First-principles data

When Cd2HgBeS4 in R3m is calculated with rev-vdW-DF2, the calculated direct band gap is 0.851 eV.
When Ba2Te2SeS in P1 (under biaxial strain of -1.2% in the (001) plane) is calculated with GW (G0W0 from r²SCAN), the calculated direct band gap is 2.034 eV.
We ran mBEEF on CuGaTe2 in P-4m2 (remark: doubtful: the gap is so narrow that the bands may be crossed or inverted) and found that its calculated direct band gap is 0.171 eV. In experiments on CuGaTe2 (I-42d), the band gap is 1.24 eV (at about 300 K).
We ran HSE on AgAuAl2O4 in P-6m2 (pressurized to 2.5 GPa) and found that its calculated direct band gap is 2.656 eV.